Q: What does optB88-vdW give for NbPtTa₃ (Cm) (remark: doubtful: it includes the strain energy of another functional's geometry)?
A: The enthalpy of mixing ΔH_mix from the C2/m end members Nb₄Pt and Ta₄Pt is 4.527 meV atom⁻¹.

Task: estimate the DFT-PBEsol result for AlLuSi₂ (P3̄m1).
Answer: K0 88 GPa

Q: What does PET-OMat-S (machine-learned potential) give for Mg₂Pt₂Y (I4/mmm)?
A: The min. optical phonon freq. at Γ (imag. as negative) is 75.90 cm^-1.

Task: estimate the r2SCANh result for CsKGeCl6 (F-43m).
Answer: calculated direct band gap 3.366 eV

Q: What does PET-OMAD-S (machine-learned potential) give for BaMgZnAl (F-43m) (at 1.5 GPa) (remark: without LO-TO splitting)?
A: The maximum zone-center phonon frequency (no LO-TO splitting) is 207 cm^-1.

Q: What does r2SCAN+D3(BJ)-ATM give for Ca3N2 (P-3m1) (-2.4% biaxial strain in the (10-10) plane)?
A: The calculated E_gap is 2.19 eV.
Experiment gives unstrained Ca3N2 (α, anti-bixbyite, Ia-3) a band gap of 1.55 eV.

Task: estimate the hybrid DFT (HSE06) result for wurtzite indium(III) arsenide (P6₃mc).
Answer: calculated E_gap 0.41 eV
In experiments on InAs (wurtzite, P63mc), the band gap is 0.48 eV (nanostructure, 10 K, polarized photocurrent spectroscopy).

Q: What does DFT (LDA) give for Cs₂F₅MoO (I4mm) (remark: doubtful)?
A: The CBM effective mass is 6.83 m_0.

Task: estimate the PET-OMAD-S (machine-learned potential) result for GaAlNP (Pmc21).
Answer: formation energy per atom -0.61 eV per atom

Task: estimate the DFT-PBEsol result for SrInSnH (P3m1) (remark: doubtful).
Answer: mean high-frequency relative permittivity 18.57 and static refractive index n(0) averaged over directions 4.309

Q: What does MACE-MPA-0 (machine-learned potential) give for Pt3S (Cmcm) (remark: doubtful: it relaxed to a cell whose proportions differ from the given one's by over 8%)?
A: The K0 is 142 GPa.

Task: estimate the DFT-PBEsol result for Li4BaP2 (R-3m).
Answer: mh* (harmonic average over directions) 0.477 m_0, Voigt–Reuss–Hill shear modulus 32.85 GPa, Young's modulus E in the Hill approximation 78.09 GPa, C11 94.34 GPa and C12 18.23 GPa

Task: estimate the optB88-vdW result for Ag₂SeTe₂ (C2/m).
Answer: cell volume per atom 27.7 Å³ per atom

Q: What does MACE-MPA-0 (machine-learned potential) give for FeIrSi₂ (P4/mmm) (remark: doubtful: it relaxed to a cell whose proportions differ from the given one's by over 8%)?
A: The C44 is 56.56 GPa, the Poisson's ratio (Hill) is 0.413, the longitudinal acoustic velocity (polycrystalline average) is 5.955 km/s, the transverse sound velocity vt of the polycrystalline aggregate is 2.294 km/s and the elastic Debye temperature θD is 338.4 K.

Task: estimate the DFT (r2SCAN) result for AuNiPtTa (I4̄m2).
Answer: formation energy per atom -0.32 eV per atom

Q: What does DFT-PBEsol give for Ga₂PoS₄ (I4/m)?
A: The min. optical phonon freq. at Γ (imag. as negative) is 92.33 cm^-1, the mean high-frequency relative permittivity is 7.898, the static refractive index n(0) averaged over directions is 2.810 and the birefringence n∥ − n⊥ relative to the optic axis is -0.366.